* gamma′-trinickel aluminide (#221): BEEF-vdW Ni spin moment 0.29 Bohr magnetons [measured: ordered moment 0.075 μB (cubic Cu3Au type (L1_2), for Ni, magnetisation)]
* farringtonite magnesium phosphate: PET-MAD (a learned potential that was trained on r²SCAN), at its own relaxed structure and not DFT's mean atomic volume 12 Å³/atom [measured: volume 10.99 Å³/atom (diffraction)]
* TmPt$_3$ (#221): AM05 mean atomic volume 16 Å³/atom [measured: volume 16.48 Å³/atom (diffraction)]
* β-potassium sulfate: r²SCAN, harmonic (remark: without LO-TO splitting) highest optical phonon frequency at Γ 1164 cm^-1 [measured: highest zone-centre phonon 1146 cm⁻¹ (powder, Raman)]
* wurtzite cadmium selenide (#186): r²SCAN+rVV10, at 300 K with vibrations mean atomic volume 29 Å³/atom [measured: volume 28.05 Å³/atom (diffraction)]
* Ba$_2$GaSe$_4$ (#14), structure relaxed with r2SCAN+rVV10: PBEsol-1/2 computed minimum direct band gap 1.44 eV [measured: band gap 1.63 eV (UV/vis/NIR diffuse reflectance)]
* cerium monosulfide (#225): GGA-PBE formation energy -2.0 eV per atom [measured: formation enthalpy -456.5 kJ/mol, or -2.366 eV/atom (cubic, 298 K)]
* rock-salt NaBr (Fm-3m): PET-OMAD, harmonic, on a structure that the potential relaxed and DFT didn't (remark: without LO-TO splitting) highest optical phonon frequency at Γ 136 cm^-1 [measured: NaBr (Fm-3m): highest zone-centre phonon 135 cm⁻¹ (film, far-infrared transmission)]
* MnPd (#221): vdW-DF-cx Mn spin moment 3.69 Bohr magnetons [measured: MnPd (P4/mmm): ordered moment 4.4 μB (for Mn, neutron diffraction)]
* antimonselite (antimony selenide): r²SCAN+rVV10, harmonic (remark: without LO-TO splitting) highest optical phonon frequency at Γ 230 cm^-1 [measured: highest zone-centre phonon 213 cm⁻¹ (at 300 K, by Raman spectroscopy, on a single crystal)]
* beta-cesium sulfate: HSE06+D3 computed E$_{gap}$ 7.2 eV
* sellaite (magnesium fluoride): DFT-LDA highest Γ phonon frequency (with NAC) 633 cm^-1
* gadolinium monosilicide (#62): vdW-DF3-opt2 length of lattice vector a 7.983 Å, lattice constant b 3.848 Å, lattice parameter c 5.734 Å [measured: a = 7.973, b = 3.858, c = 5.753 Å (diffraction, on the paper's own axes)]
* orthorhombic iodine: DFT-LDA high-frequency dielectric constant ε$_∞$ 20.2
* Pb$_2$V$_2$O$_5$(SeO$_3$)$_2$ (#2): vdW-DF2 mean atomic volume 15 Å³/atom [measured: volume 14.04 Å³/atom (293 K, diffraction)]
* lanthanum hafnate pyrochlore: HSE formation energy -3.7 eV per atom
* tetragonal Mn2Sb (P4/nmm): r²SCAN0 Mn spin moment 4.69 Bohr magnetons [measured: ordered moment 2.13 μB (Cu2Sb type, for Mn, M(I) site)]
* calcite-type iron borate: HSE06+D3 (remark: D3 may have made this false; the highest of several in any direction) LO(Γ) frequency 1405 cm^-1
* hexagonal perovskite Ba$_3$MgSb$_2$O$_9$: revPBE+D3 (remark: of the electrons alone, at long wavelengths) index of refraction 2.00, birefringence 0.0356
* CsYHgSe$_3$ (#63): r²SCAN cohesive energy (E$_c$) 3.60 eV per atom
* C54 titanium disilicide (#70): optB88-vdW compression modulus 134 GPa [measured: bulk modulus 148.9 GPa (single crystal, Hill average of Nakamura's measured elastic constants)]
* RuIn$_3$ (#136), using the r²SCAN-relaxed structure: PBEsol-1/2 computed minimum direct band gap 1.08 eV
* rock-salt cesium fluoride, using the r²SCAN-relaxed structure: G₀W₀@HSE06 computed E$_{gap}$ 9.6 eV [measured: band gap 9.9 eV (rocksalt)]
* alpha-tungsten hexachloride: PBE+D3 length of lattice vector a 6.124 Å, lattice parameter c 16.769 Å [measured: a = 6.1, c = 16.71 Å (α)]